As measured, O4TaY (C2/c) has a band gap of 5.0 eV (transmittance). DFT (PBE) predicts that fergusonite O₄TaY [#15] has a calculated band gap of 4.06 eV.
LAK gives zirconium titanium silicide (ZrTi₃Si₄) [#6] (-3.6% uniaxial strain along [100]) a calculated band gap of 0.00 eV.
HSE03 predicts that Ge₂NbO₈Sc [#82] (+2% uniaxial strain along [001]) has a calculated band gap of 4.20 eV.
Experimentally, In0.5Al0.5P (zincblende random alloy, F-43m) has a smallest direct gap of 2.6 eV (film, low-temperature optical absorption). DFT (PBEsol) predicts that indium aluminum phosphide (InAlP₂) [#156] (-1% biaxial strain in the (11-20) plane) has a calculated band gap of 1.29 eV.
LAK gives hafnium molybdenum tungsten nitride (HfMo₂WN₂) [#99] a calculated band gap of 0.00 eV.
Experiment gives CaO3Ti (Pnma) at ambient pressure a band gap of 3.6 eV (approximate). GLLB-SC gives cubic CaO₃Ti [#221] (at 8 GPa) a calculated band gap of 4.13 eV.
HSE03 predicts that strontium cerium aluminum oxide (SrCeAlO₄) [#107] has a calculated band gap of 0.00 eV.
As measured, I3Sb (R-3) has a band gap of 2.3 eV. DFT-LDA predicts that trigonal I₃Sb has a calculated band gap of 1.93 eV.
PBEsol+D3 gives Mg3CdZn2O6 [Cm] (+2.4% biaxial strain in the (001) plane, other dimensions held) a calculated band gap of 1.47 eV.
DFT-LDA predicts that C₂SiTi [#156] has a calculated band gap of 1.01 eV.
DFT-LDA predicts that intermetallic CoNi₃Al₄ [#229] (+1% biaxial strain in the (001) plane) has a calculated band gap of 0.00 eV.
DFT (PBEsol) gives BaB2ZrO6 [R-3] (+1% biaxial strain in the (0001) plane) a calculated band gap of 4.12 eV.
In the lab, In2Te3 (F-43m) shows a band gap of 1.2 eV. DFT-LDA predicts that indium telluride (In₂Te₃) [#44] has a calculated band gap of 0.00 eV.
DFT (PBEsol) gives vanadium manganese arsenide (VMnAs) [#129] (remark: doubtful) a calculated band gap of 0.00 eV.
DFT (PBEsol) predicts that InY2AlN4 [P3m1] has a calculated band gap of 1.14 eV.
LAK predicts that titanium niobium aluminum carbide (TiNbAlC) [#164] (-4.5% uniaxial strain along [0001]) has a calculated band gap of 0.00 eV.
DFT (PBEsol) gives Na3ScF6 [P21/c] a calculated band gap of 6.93 eV.
r2SCAN0 gives indium aluminum oxide (InAl₃O₆) [#148] (on the lattice of GaAl3O6) a calculated band gap of 7.70 eV.
Measurements on LaGaO3 (orthorhombic perovskite, Pnma) find a band gap of 4.4 eV. HSE06 hybrid DFT gives LaGaO3 [Imma] a calculated band gap of 4.93 eV.
DFT (PBEsol) predicts that iron zinc oxide (Fe₅ZnO₈) [#216] (+1% uniaxial strain along [111]) (remark: not the ground state) has a calculated band gap of 0.00 eV.
LAK predicts that intermetallic Co₄Pd₃Ni [#38] has a calculated band gap of 0.00 eV.
DFT (PBEsol) predicts that BLiS₂ [#156] (-2% uniaxial strain along [0001]) (remark: doubtful: the k-points may have missed a band edge, or a crossing of bands) has a calculated band gap of 0.74 eV.
r2SCAN meta-GGA predicts that Au4Cu2Pd3In3 [P3m1] has a calculated band gap of 0.00 eV.
DFT (PBE) gives barium strontium titanium oxide (Ba₂SrTi₃O₉) [#164] a calculated band gap of 1.73 eV.
HSEsol gives Ge₂HfO₈Zr [#12] (on the lattice of HfZrTi2O8) a calculated band gap of 2.77 eV.
PBE0 gives Hg₄SSe₂Te [#156] (on the lattice of Cd4SSe2Te) (remark: doubtful: the k-mesh, or the interpolation on it, may be too coarse) a calculated band gap of 0.69 eV.
r2SCAN+rVV10 gives AsPSiSn [#160] a calculated band gap of 0.00 eV.
HSE06 hybrid DFT predicts that ClI₂NY₂ [#115] has a calculated band gap of 1.37 eV.
DFT-LDA predicts that gallium aluminum arsenide (GaAlAs₂) [#21] (+3% biaxial strain in the (010) plane) has a calculated band gap of 0.34 eV.
r2SCAN meta-GGA predicts that indium bromide (InBr₃) [#167] has a calculated band gap of 1.54 eV.
GW (G₀W₀@PBE) gives InAl2N3 [P3m1] a calculated band gap of 2.08 eV.
HSEsol gives scandium aluminum nitride (Sc₅AlN₆) [#146] (on the lattice of Ga5AlN6) a calculated band gap of 4.44 eV.